Computed values

Formula	Symmetry	Case	expt.	Method	Remark	Result
Nb2MnFeIr2Al2	P-4m2, #115	biaxially strained by +1.5% in the (001) plane, cell otherwise fixed	-	HISS	doubtful: the cells may be in different spin or electronic states, so their differences needn't come from the stated change	magnetic moment 0.37 μ_B/atom
Ge4SSe3	P4/mmm	-	-	PET-OMAD-S (machine-learned potential)	-	V/N 20.9 Å3/atom
Ca3SiO	Imma	-0.5% uniaxial strain along [010]	unstrained Ca3SiO (Imma): band gap = 0.87 eV (powder, diffuse reflectance)	Hartree-Fock	-	theoretical band-gap energy 5.29 eV
MoIr3	P63/mmc	-1.5% biaxial strain in the (0001) plane	-	MS2	doubtful: the average over energy may be far from the value at the Fermi level itself, and can even change the other way	N(E) within ~0.2 eV of EF 0.568 states/eV per atom
C6H3F3	C2/c, #15	P = 3 GPa	-	r2SCAN+D3(BJ)	-	frequency of the lowest Γ-point optical mode (negative values denote imaginary frequencies) 50.07 cm^-1
ZnHgSi2P4	I-4, #82	-	-	SOGGA11	-	theoretical min. direct gap 1.220 eV
GaAlO3	R3m	-	-	PBEsol	-	bulk elastic modulus 215 GPa
FeZr2Ga2	P4/mbm, #127	same cell size and shape as FeTi2Ga2	-	rSCAN	-	N(E) within ~0.2 eV of EF 0.521 states/eV per atom; spin polarisation of the electronic states near the Fermi level 1.34 %; largest single-site spin moment (m_max) 2.176 μ_B
C14H14N4O6	P-1	at 4.5 GPa	-	LDA	-	theoretical band-gap energy 1.85 eV
W2Mo2CrN5	P3m1	at 10 GPa	-	optB88-vdW	-	N(E) within ~0.4 eV of EF 0.625 states/eV per atom
C6H5ClN2	P-1, #2	-	-	rVV10	without LO-TO splitting	highest phonon wavenumber at q = 0 (without LO–TO splitting) 3156 cm^-1
monoclinic RbCN	-	P = 0.5 GPa	-	PET-OMAD-S (machine-learned potential)	-	isotropic shear modulus μ (Hill approximation) 4.70 GPa; VRH-averaged elastic modulus E 12.85 GPa; ν_VRH 0.368; polycrystalline longitudinal sound velocity 3.014 km/s; isotropic aggregate VS 1.377 km/s; elastic-constant Debye temperature TD 158.2 K